| Crystal | Symmetry | System | Method | Remark | Theoretical Eg [eV] | lab value |
|---|---|---|---|---|---|---|
| Ca3Pd2Au | - | slab model of the (110) surface, about 7 Å thick, with Cu for the outermost Au | PBEsol | - | 0.00 | - |
| Pb4SnSSe4 | C2/m | (110) surface, 8.1 Å film | HSE06 | - | 1.55 | - |
| InAl4As3Sb2 | #44 | - | MS-B86bl | - | 1.20 | - |
| MnAl6Si2 | #189 | (10-10)-oriented surface, 5.9 Å film | HSE12s | - | 0.00 | - |
| Pb2MgGeS4 | #25 | - | HSE06 | - | 0.65 | - |
| Ge3Si6C | #160 | (11-20)-oriented surface, 7.5 Å film | HSE06 | doubtful | 0.26 | - |
| Hf4C3N | - | slab model of the (110) surface, about 11 Å thick ({100} on the underlying cubic axes), with O for the outermost C | HSEsol | - | 0.00 | - |
| AgBO2 | #15 | - | HSE06+D3 | - | 3.27 | - |
| TiNb2TaCo4Si4 | #25 | - | HISS | - | 0.00 | - |
| Ta3V2C5 | - | slab model of the (100) surface, about 9 Å thick ({211} on the underlying cubic axes), with W for the outermost Ta | r²SCAN | - | 0.00 | - |
| Heusler ZrNi2Ga | #225 | (110)-oriented surface, 8.5 Å film | HSE06 | - | 0.00 | bulk ZrNi2Ga (L2_1 Heusler, Fm-3m): band gap = 0 eV (a metal, no gap) |
| V5Ru6Si | #65 | (010)-oriented surface, 6.3 Å film | r²SCAN | - | 0.00 | - |
| BaPtAl2 | #63 | - | HSE06 | - | 0.00 | - |
| TiNb | I4/mmm | (110) surface, 11.4 Å film | HSE06 | - | 0.00 | - |
| Pt4CoNi3Ga4 | P-1 | - | HSE06 | - | 0.00 | - |
| Cd3HgBeSTe4 | Pm | - | r²SCAN | - | 0.67 | - |
| SrAsH | #11 | (110)-oriented surface, 15.8 Å film | HSE06 | - | 1.43 | - |
| InNbO4 | P2/c | - | PBEsol | - | 3.22 | - |
| CaMgAg4Au | I-4m2 | - | HSE06 | - | 0.00 | - |
| ordered PtS1.25Te0.75 | #6 | atomically thin sheet, 1 layer | r2SCAN+D3(BJ)-ATM+SOC | - | 0.71 | - |
| Au9Sn | #12 | - | HSE06 | - | 0.00 | - |
| Ir3Rh3Pt | #148 | (0001)-oriented surface, 8.8 Å film | HSE06 | - | 0.00 | - |
| Mo3GeSi5 | Imm2 | (110) surface, 12.2 Å film | HSE06 | - | 0.00 | - |
| Hf5Ru6Sn | #71 | - | PBEsol | - | 0.00 | - |
| Hf6Sb2As | - | slab model of the (10-10) surface, about 13 Å thick (on the ordered crystal's own axes), with Nb for the outermost Hf | HISS | - | 0.00 | - |
| RuIn3 | - | slab model of the (100) surface, about 10 Å thick | HSE06 | - | 0.00 | - |
| CrZrTaC3 | #44 | (010)-oriented surface, 6.7 Å film | PBEsol+DMFT | - | 0.00 | - |
| SrTiO3 | #11 | - | HSE06 | - | 5.84 | SrTiO3 (perovskite, Pm-3m): band gap = 3.25 eV (ellipsometry) |
| Mg2ZnSSe2 | #36 | - | HISS+SOC | - | 3.89 | - |
| YZnNiGe2 | #119 | (100)-oriented surface, 4.0 Å film | BEEF-vdW | - | 0.00 | - |
| Sc8C2O | #12 | (110)-oriented surface, 16.8 Å film | LDA | - | 0.00 | - |
| Ag2SiS3 | #36 | (100)-oriented surface, 17.1 Å film | HSE12s | - | 2.84 | - |